First-principles data

With r2SCAN+D3(BJ), we obtain for VCu2S4 (space group P-42m) (+0.8% biaxial strain in the (001) plane) a lattice constant a of 5.400 angstrom, a c-axis lattice parameter of 4.900 angstrom, a crystal density of 3.559 g/cm^3, an avg. NN distance rNN of 2.197 angstrom, a shortest V–neighbor distance in the first coordination shell of 2.169 angstrom and a maximum distance from V to its first-shell neighbors of 2.169 angstrom.

With MACE-MPA-0 (machine-learned potential), we obtain for Co2BaF6 (space group P-31m) (+2.4% uniaxial strain along [11-20]) a lowest Γ-point phonon frequency excluding acoustic modes (imaginary reported as negative) of 79.69 cm⁻¹.

With PBEsol, we obtain for AlInLi2Se3S (space group P1) a formation energy per atom of -0.99 eV atom⁻¹.

Calculations on In2Ir (space group Fm-3m) with PET-OMAD-S (machine-learned potential) yield a bulk modulus K of 111 GPa.

With PBEsol, we obtain for Sn2AlGaCo4 (space group Pmmm) a Voigt-Reuss-Hill Poisson ratio ν_VRH of 0.310, a polycrystalline longitudinal elastic wave velocity vl of 5.503 km/s, a polycrystalline shear wave velocity of 2.887 km/s and a θD^el of 407.1 K.

Calculations on TiHf3C2Ge2 (space group P3m1) with r2SCAN yield a V/N of 15.2 Å³ per atom.

With AM05, we obtain for W2Ni (space group I4/mcm) a lowest Γ-point phonon frequency excluding acoustic modes (imaginary reported as negative) of 99.89 cm⁻¹.

Calculations on Al2RhPt (space group I-4m2) with r2SCAN yield a formation energy per atom of -0.91 eV atom⁻¹.

With EAM (force field), we obtain for B2 MgAu (+0.75% biaxial strain in the (001) plane) a lowest Γ-point phonon frequency excluding acoustic modes (imaginary reported as negative) of 251.2 cm⁻¹.

With HSE06, we obtain for Li2CdSiSe4 (space group I-4) (-1.6% uniaxial strain along [100]) a calculated band-gap energy of 3.46 eV.

With PBEsol, we obtain for Pt4MoW (space group P4/mmm) (+2.4% uniaxial strain along [001], other dimensions held) an electronic density of states near the Fermi level (within about 0.2 eV) of 0.688 states/eV per atom, an E_strain of 11.58 meV atom⁻¹ and an axial stress under uniaxial loading (tensile positive) of 9.993 GPa.

With r2SCAN, we obtain for SnCu3 (space group P63/mmc) a formation energy per atom of 0.03 eV atom⁻¹. As measured, SnCu3 (phase not stated) has a formation enthalpy of -8 kcal/mol.

Calculations on cubic zirconia (space group Fm-3m) with MACE-MPA-0 (machine-learned potential) yield a maximum zone-centre phonon frequency ω_max of the modelled cell of 644.8 cm⁻¹.

Calculations on ScYGe2O7 (space group C2) with SevenNet-0+D3(BJ) (machine-learned potential) yield a lowest Γ-point phonon frequency excluding acoustic modes (imaginary reported as negative) of 78.40 cm⁻¹.

With HSE06, we obtain for Pt2Ta (space group Cmcm) (-1.5% uniaxial strain along [100]) a calculated band-gap energy of 0.00 eV.

Calculations on CdGe2Cl6 (space group C2/m) with LDA yield an electron effective mass of 0.66 m_e.

With PBEsol, we obtain for CuMnF6 (space group R-3) (remark: not the ground state) a polycrystalline shear wave velocity of 2.263 km/s and a θD^el of 329.5 K.

Calculations on TiAg2S3 (space group Cmc21) with PBEsol yield a formation energy per atom of -0.65 eV atom⁻¹.

Calculations on Rb4Br3I (space group Cmmm) with PBEsol yield a G_VRH of 6.45 GPa, a Hill Young's modulus EH of 16.61 GPa, a Voigt-Reuss-Hill Poisson ratio ν_VRH of 0.287, a polycrystalline longitudinal elastic wave velocity vl of 2.491 km/s and a polycrystalline shear wave velocity of 1.360 km/s.

Calculations on InAl3Se4 (space group Pm-3m) (+0.8% uniaxial strain along [110]) with r2SCAN yield an E_strain of 0.269 meV atom⁻¹ and an axial stress under uniaxial loading (tensile positive) of 0.478 GPa.

Calculations on SnSi3 (space group R3m) with GW (G₀W₀@HSE06) yield a calculated band-gap energy of 0.79 eV.

Calculations on CaO (space group P42/mnm) with SevenNet-0 (machine-learned potential) (remark: without LO-TO splitting) yield a highest phonon wavenumber at q = 0 (without LO–TO splitting) of 469 cm⁻¹. Measurements on CaO (Fm-3m) find a highest zone-centre phonon of 311 cm⁻¹.

With HSE06, we obtain for YCsS2 (space group P63/mmc) a calculated direct band gap of 3.807 eV.

With rVV10, we obtain for Ga2S5 (space group C2/m) a V/N of 22.0 Å³ per atom.

Calculations on NbInTlRbTe4 (space group I222) with TASK (remark: doubtful) yield a directional harmonic mean hole mass ⟨1/mh*⟩⁻¹ of 0.548 m_e.

With AM05, we obtain for zinc selenide (ZnSe) (space group P42/mnm) a maximum zone-centre phonon frequency ω_max of the modelled cell of 230.2 cm⁻¹.

With PBEsol, we obtain for Ta3W6NbNi2 (space group Immm) (remark: without LO-TO splitting) a highest phonon wavenumber at q = 0 (without LO–TO splitting) of 250 cm⁻¹.

Calculations on LaLu2Cu (space group P4mm) with PBEsol yield a V/N of 25.2 Å³ per atom.

With r2SCAN, we obtain for hexagonal gadolinium oxide a lowest Γ-point phonon frequency excluding acoustic modes (imaginary reported as negative) of 103.7 cm⁻¹.

Calculations on GaRu2Cr (space group Fm-3m) (on the lattice of CrMn2Ga) with r2SCAN (remark: doubtful) yield an electronic density of states near the Fermi level (within about 0.2 eV) of 1.216 states/eV per atom, an avg. Fermi velocity vF of 2.147 10⁵ m/s, a spin polarization near EF of 64.36 % and a maximum local spin moment of 2.735 Bohr magnetons.

With rev-vdW-DF2, we obtain for Co4Lu3LaSi4 (space group I4mm) (remark: doubtful: it includes the strain energy of another functional's geometry) an enthalpy of mixing ΔH_mix from the P4/nmm end members LaCoSi and LuCoSi of 31.49 meV atom⁻¹.

Calculations on In4AsP3 (space group Cm) with r2SCAN+D4 yield a directional harmonic mean hole mass ⟨1/mh*⟩⁻¹ of 0.171 m_e.